Simulation summary

Compound & Space group & Case & Method & Remark & Calculated bandgap [eV] & observed \\
\hline
cotunnite HfO2 & Pnma & under biaxial strain of -1% in the (010) plane & HSE06@PBE & - & 5.35 & unstrained HfO2 (monoclinic, P21/c): band gap = 5.8 eV \\
Cr2O3 & R-3c & - & r2SCAN0 & - & 5.88 & band gap = 3.4 eV \\
In4AlP2Sb3 & Imm2 & +0.5% biaxial strain in the (001) plane & PBE0 & - & 1.19 & - \\
Cu3Mg & P-3m1 & P = 2 GPa & PBE+SOC & - & 0.00 & - \\
Sc6AlN7 & C2/m & - & DFT (PBEsol) & doubtful: the gap is so narrow that the bands may be crossed or inverted & 0.04 & - \\
zinc-blende GaN & F-43m & +0.8% uniaxial strain along [001] & GW (G0W0@PBE) & - & 2.38 & unstrained GaN (zinc-blende, F-43m): band gap = 3.27 eV (approximate value) \\
MgGeN2 & P3m1 & - & HSE03 & - & 1.00 & MgGeN2 (Pna21): band gap = 4.28 eV (film, optical transmittance) \\
akimotoite (MgSiO3) & R-3 & - & DFT (PBE) & - & 5.73 & MgSiO3 (enstatite, Pbca): band gap = 8.8 eV (300 K, normal-incidence specular reflectance) \\
In2AlGaO6 & R3 & under biaxial strain of -1.2% in the (0001) plane & HSE06@PBE & - & 3.53 & - \\
Hf3SnO8 & Immm & - & DFT (r2SCAN) & - & 3.41 & - \\
h-BN & P63/mmc & +2% uniaxial strain along [0001] & DFT (LDA) & - & 3.50 & unstrained BN (hexagonal, P63/mmc): band gap = 5.9 eV \\
Sr2InTaO6 & P4/mmm & lattice fixed to that of Sr2InVO6 & hybrid DFT (HSE06) & - & 1.50 & unstrained Sr2InTaO6 (P21/c): band gap = 3.84 eV (powder, diffuse reflectance) \\
Mg3Sb2 & P-3m1 & -2.25% biaxial strain in the (0001) plane & HSEsol & - & 0.73 & unstrained Mg3Sb2 (α, P-3m1): band gap = 0.82 eV (298 K) \\
Cd6ZnSTe6 & Cm & (100) in-plane biaxial strain of +1%, no out-of-plane cell relaxation & DFT (PBE) & - & 0.64 & - \\
Bi5SbSe6 & P3m1 & lattice fixed to that of Bi5SbTe6 & PBE+D3(BJ) & - & 0.00 & - \\
PtNiGeSi & Pm & P = 10 GPa & optB88-vdW & - & 0.00 & - \\
VTiNbO6 & Cm & under biaxial strain of -3% in the (001) plane & DFT (PBE) & - & 0.00 & - \\
orthorhombic PtSi & - & P = 12 GPa & WC & - & 0.00 & PtSi (B31, Pnma) at ambient pressure: band gap = 0 eV (a metal, no gap) \\
4H diamond (C) & - & - & DFT (PBE) & - & 4.54 & C (phase not stated): band gap = 5.47 eV (indirect) \\
B2Nb2SO7 & Cm & under biaxial strain of -3% in the (010) plane & PBE0@PBE & - & 3.19 & - \\
InGa3TeSe3 & P3m1 & under biaxial strain of -1.5% in the (0001) plane & PBE0 & - & 2.12 & - \\
CsCl-type RuZr & - & lattice fixed to that of CuZr & DFT (PBEsol) & - & 0.00 & - \\
In3GaSe3S & P3m1 & (0001) in-plane biaxial strain of +1.5%, no out-of-plane cell relaxation & HSE06@PBE & - & 0.85 & - \\
HfMo2N3 & C2/m & uniaxially strained by +1.6% along [010] & WC & - & 0.00 & - \\
Cr6Cu2CN & Fm-3m & +2.4% biaxial strain in the (111) plane & DFT (r2SCAN) & - & 0.00 & - \\
Sc3AlB2N6 & Cm & - & hybrid DFT (HSE06) & - & 3.16 & - \\
MoSb & P-6m2 & - & DFT (PBE) & - & 0.00 & - \\
V6GaGe & Pm-3 & under biaxial strain of +1% in the (001) plane & DFT (PBEsol) & - & 0.00 & - \\
LaTaO4 & P2/c & - & BLYP & - & 4.02 & - \\
Y2Sc2InN5 & P1 & P1 chemical order, 63% hetero-pairs & DFT (LDA) & - & 0.70 & - \\
Ag2CuO3 & C2/c & uniaxially strained by +3% along [100] & DFT (PBEsol) & - & 0.00 & - \\
Ba2F2ClI & P4mm & uniaxially strained by +0.5% along [110] & HSE06@PBE & - & 5.50 & - \\